First-principles data

Experimentally, unstrained AgAlSe2 (I-42d) has a volume of 23.83 Å³/atom (diffraction). Calculations on AgAlSe2 (P-4m2) (-1.5% biaxial strain in the (001) plane) with HSE yield an average volume per atom of 24.4 Å³ per atom.

Calculations on NbFe<sub>2</sub>Ni<sub>5</sub> (I4/mmm) with PET-OMat-S (machine-learned potential) yield a polycrystalline shear modulus in the Voigt-Reuss-Hill approximation of 75.56 GPa, a Young's modulus (Voigt–Reuss–Hill average) of 198.0 GPa, an elastic stiffness c11 of 285.4 GPa, an elastic stiffness c12 of 84.22 GPa, an elastic stiffness c13 of 142.6 GPa and an elastic stiffness c33 of 256.9 GPa.

With mBEEF, we obtain for LiIr<sub>2</sub>NaO<sub>6</sub> (R3) a density of states within about 0.2 eV of the Fermi energy of 0.544 states/eV per atom.

With MACE-MPA-0 (machine-learned potential), we obtain for Ti<sub>6</sub>Co<sub>5</sub>Ni (Immm) (remark: without LO-TO splitting) a top zone-centre optical mode of 293 cm-1.

Calculations on ZrRhPdPt (Pmmm) with r²SCAN yield an enthalpy of formation of -0.93 eV atom⁻¹.

Calculations on CaTl<sub>2</sub>Se<sub>2</sub>O<sub>8</sub> (R-3m) with vdW-DF-cx yield a calculated energy gap of 3.94 eV.

Calculations on MgCdPb2O4 (Pmm2) with LDA yield a calculated energy gap of 1.25 eV.

With HSE, we obtain for In<sub>2</sub>SnGeGa<sub>2</sub>Se<sub>6</sub> (Amm2) (+2.25% biaxial strain in the (001) plane) a calculated energy gap of 0.00 eV.

With HSE, we obtain for NaIn<sub>4</sub>I<sub>5</sub> (R-3m) (+3.6% biaxial strain in the (0001) plane, other dimensions held) an avg. NN distance r<sub>NN</sub> of 3.532 Å, a shortest Na–neighbor distance in the first coordination shell of 3.418 Å and a longest Na bond length in the first coordination shell of 3.418 Å.

Calculations on ZnInGaSnN<sub>4</sub> (Aem2) (Cm order with 100% unlike pairs) with CAM-B3LYP (remark: doubtful: it includes the strain energy of another functional's geometry) yield an energy relative to the ordered Pm structure of -48.58 meV/atom.

With r²SCAN, we obtain for PbCdSe<sub>2</sub> (P4/mmm) a density of states within about 0.2 eV of the Fermi energy of 0.132 states/eV per atom.

With GGA-PBEsol, we obtain for PbMgS<sub>2</sub> (Pmmn) (on the lattice of BaMgS2) a calculated smallest valence-to-conduction band gap at the same k-point of 1.857 eV.

With HSE06+D3, we obtain for HgGaCl<sub>4</sub> (P-1) (+2.4% uniaxial strain along [100]) a longest Hg bond length in the first coordination shell of 2.573 Å and an avg. transverse strain ε<sub>T</sub> of -0.435 %.

Calculations on Ag<sub>4</sub>Al<sub>3</sub> (I4mm) with AM05 (remark: doubtful) yield a density of states within about 0.2 eV of the Fermi energy of 0.390 states/eV per atom.

Calculations on CH<sub>3</sub>Cl (Cmc2<sub>1</sub>) (at 1.5 GPa) with r2SCAN+rVV10 yield an average volume per atom of 10.0 Å³ per atom.

With r2SCAN+D3(BJ), we obtain for Ti<sub>4</sub>S<sub>5</sub>Se<sub>2</sub>Te (P3m1) (on the lattice of Mo4S5Se2Te) an avg. NN distance r<sub>NN</sub> of 2.461 Å and an average distance from the Ti site to its 6 nearest neighbors of 2.484 Å.

With Stillinger-Weber (force field), we obtain for triclinic Zn4Cd6SeSTe8 (No. 1) an average volume per atom of 30.0 Å³ per atom.

With optB88-vdW, we obtain for rhombohedral Sr2ReRhO6 (No. 148) a density of states within about 0.2 eV of the Fermi energy of 0.563 states/eV per atom, a spin polarization around the Fermi energy of 54.14 % and a max. atomic spin moment m<sub>s</sub> of 0.903 Bohr magnetons.

Calculations on ScTi<sub>2</sub>AlO<sub>6</sub> (R3) (on the lattice of ScTi2VO6) with r²SCAN yield a net magnetization of 0.20 μB per atom.

With HSE, we obtain for MnGeSe<sub>4</sub> (C2/m) (on the lattice of MnGeS4) a calculated energy gap of 0.00 eV.

With RS-DDH, we obtain for Sr<sub>4</sub>ZnCdSi<sub>4</sub>O<sub>2</sub>S<sub>12</sub> (P-4) a calculated energy gap of 5.04 eV.

With HLE17, we obtain for Sc<sub>2</sub>GaAlN<sub>4</sub> (P4mm) a m<sub>h</sub>* (harmonic average over directions) of 0.414 mₑ.

With GGA-PBEsol, we obtain for TiNiPb (F-43m) (on the lattice of TiPtPb) a polycrystalline shear modulus in the Voigt-Reuss-Hill approximation of 39.28 GPa, a Young's modulus (Voigt–Reuss–Hill average) of 96.47 GPa, an elastic stiffness c11 of 116.4 GPa, an elastic stiffness c12 of 30.44 GPa and an elastic stiffness c44 of 36.98 GPa.

Calculations on ScPS<sub>2</sub>Se<sub>2</sub> (P1) with r²SCAN yield a bulk modulus B of 28 GPa.